Simulation summary

HSE06@PBE predicts that rutile GeO2 in No. 136 has a calculated widest DOS gap near the Fermi level EF of 3.790 eV and a calculated gap between the highest occupied and lowest unoccupied levels of 3.790 eV. Measurements on it find a band gap of 4.68 eV (rutile, 10 K, optical absorption). HSE06 gives LiScS2 in No. 156 a calculated widest DOS gap near the Fermi level EF of 1.565 eV and a calculated gap between the highest occupied and lowest unoccupied levels of 1.565 eV. HSE06@PBE predicts that SrSnF4 in No. 166 has a calculated widest DOS gap near the Fermi level EF of 4.629 eV and a calculated gap between the highest occupied and lowest unoccupied levels of 4.629 eV. PBEsol gives ZnAlInSe4 in No. 82 a calculated widest DOS gap near the Fermi level EF of 1.498 eV and a calculated gap between the highest occupied and lowest unoccupied levels of 1.498 eV.